formula, symmetry, functional, remark, result, experiment
orthorhombic GaNi2S3, #62, DFT-r2SCAN, -, shear modulus 31 GPa; Young's modulus E 82 GPa, -
tetragonal Ga3Rh4Y, #123, DFT-r2SCAN, -, calculated density 9.83 g/cm3; decomposition energy ΔEd (compound minus competing phases) 14 meV atom⁻¹; crystal binding energy relative to isolated atoms 5.10 eV per atom; DOS at the Fermi level 0.21 per eV per atom, -
CNb2S MAX phase, -, DFT-r2SCAN, -, volume 13.8 Å^3/atom, -
monoclinic CoIn11Mo12O48, #8, r²SCAN+U, -, volume 12.0 Å^3/atom, -
orthorhombic NPr3Se3, #62, r²SCAN+rVV10, -, enthalpy of formation -2.10 eV per atom, -
tetragonal CdP2, -, revTPSS, -, magnetic moment per atom 0.00 μB/atom, -
K2ZnGeTe4, I-42m, "derived from HSE06, and from the study of doping limits (r²SCAN+rVV10, against HSE06's band edges)", -, doping-limit window width 1.10 eV, -
SmInO3, Pnma, DFT-HSE06, 4f levels left out, theoretical band gap 4.30 eV, "optical gap 4.12 eV (powder, diffuse reflectance)"
triclinic AsS2Te, #1, DFT-HSE06, -, theoretical band gap 1.61 eV, -
monoclinic GeSe3, #11, optB86b-vdW, -, interlayer sliding barrier 29.19 meV/Å²; energy barrier for interlayer sliding at the more resistant gap if two exist 29.19 meV/Å², -
YCu3O4, Pm-3n, DFT-r2SCAN, -, elongation of the equilibrium crystal shape 1; equilibrium morphology flatness 1; area-weighted mean surface energy from the Wulff construction 0.931 J m⁻²; energy of formation for a particle 5 nanometres in size -1.542 eV per atom; equilibrium morphology sphericity 0.95, -
hexagonal LuNiP, #194, DFT-r2SCAN, -, compression modulus 140 GPa, -